Calculated properties

Q: What does SevenNet-0 (machine-learned potential) give for NaPbAs (space group P42/mmc)?
A: The V/N is 31.9 Å^3/atom.

Task: estimate the PET-OMat-S (machine-learned potential) result for In2AlAsSb2 (space group F222) (-3% biaxial strain in the (001) plane).
Answer: V/N 24.3 Å^3/atom

Task: estimate the GFN1-xTB (tight binding) result for rock salt InAs (space group Fm-3m).
Answer: V/N 19.5 Å^3/atom
In the lab, InAs (F-43m) shows a volume of 27.79 Å³/atom (diffraction).

Q: What does PBEsol give for GeSi<sub>5</sub>C<sub>5</sub>Sn (space group P3m1)?
A: The V/N is 12.5 Å^3/atom.

Task: estimate the PBEsol result for Hf<sub>2</sub>ZrGeO<sub>8</sub> (space group P2/m).
Answer: V/N 11.7 Å^3/atom

Task: estimate the CHGNet 0.3.0+D3(BJ) (machine-learned potential) result for NaFeO<sub>2</sub> (space group C2/m) (-2% biaxial strain in the (001) plane) (remark: doubtful).
Answer: V/N 10.3 Å^3/atom
Measurements on unstrained NaFeO2 (Pna21) find a volume of 13.60 Å³/atom (diffraction).

Task: estimate the PBE result for FeSi-type RuSi (space group P213) (+0.75% biaxial strain in the (110) plane).
Answer: V/N 13.4 Å^3/atom

Task: estimate the EAM (force field) result for CoAl2 (space group P-3m1) (at 4 GPa).
Answer: V/N 12.7 Å^3/atom

Q: What does PET-MAD-S 1.6+D3(BJ) (machine-learned potential) give for In<sub>8</sub>Se<sub>7</sub>S (space group P3m1)?
A: The V/N is 28.9 Å^3/atom.

Task: estimate the MACE-MPA-0 (machine-learned potential) result for CsCl-type KI.
Answer: V/N 41.1 Å^3/atom
Experimentally, KI (Fm-3m) has a volume of 44.09 Å³/atom (diffraction).

Q: What does r2SCAN give for NbW<sub>3</sub>Mo<sub>2</sub> (space group Amm2)?
A: The V/N is 16.2 Å^3/atom.

Task: estimate the PBEsol result for Si2GeO6 (space group C222) (at 5 GPa).
Answer: V/N 14.0 Å^3/atom

Q: What does PBE give for Pt<sub>2</sub>Ru<sub>2</sub>GeSi<sub>3</sub> (space group Pm)?
A: The V/N is 14.8 Å^3/atom.

Q: What does CHGNet 0.3.0 (machine-learned potential) give for Nb<sub>5</sub>O<sub>12</sub> (space group C2) (remark: doubtful: it relaxed to a cell whose proportions differ from the given one's by over 8%)?
A: The V/N is 16.7 Å^3/atom.

Q: What does PBEsol give for ZrHg<sub>3</sub> (space group Pm-3m)?
A: The V/N is 20.9 Å^3/atom.
In the lab, ZrHg3 (Pm-3m) shows a volume of 20.79 Å³/atom (diffraction).

Task: estimate the r2SCAN result for SnGeO4 (space group Cmmm) (+1.5% uniaxial strain along [010]).
Answer: V/N 10.9 Å^3/atom

Q: What does MACE-MPA-0 (machine-learned potential) give for Nb<sub>2</sub>VRe (space group P2/m)?
A: The V/N is 16.1 Å^3/atom.

Task: estimate the PBE+U result for GdNi<sub>4</sub>As<sub>12</sub> (space group Im-3).
Answer: V/N 18.1 Å^3/atom

Task: estimate the PET-OMat-S (machine-learned potential) result for EuGeN2 (space group P3m1) (-2% biaxial strain in the (0001) plane).
Answer: V/N 16.0 Å^3/atom

Task: estimate the PBE+D3 result for InGaAsSb (space group Pmm2).
Answer: V/N 29.4 Å^3/atom

Task: estimate the PBEsol result for NbTiCN (space group P3m1).
Answer: V/N 10.6 Å^3/atom

Q: What does PBEsol give for GeSc<sub>2</sub>Se<sub>2</sub>Te<sub>2</sub> (space group I-4m2) (-0.8% biaxial strain in the (001) plane)?
A: The V/N is 25.1 Å^3/atom.

Q: What does LDA give for HfZr2TiO8 (space group Pmm2)?
A: The V/N is 10.4 Å^3/atom.

Q: What does rigid-ion Morse (force field) give for Ba<sub>2</sub>SrTi<sub>3</sub>O<sub>9</sub> (space group Pmm2) (+1% uniaxial strain along [010]) (remark: doubtful)?
A: The V/N is 12.6 Å^3/atom.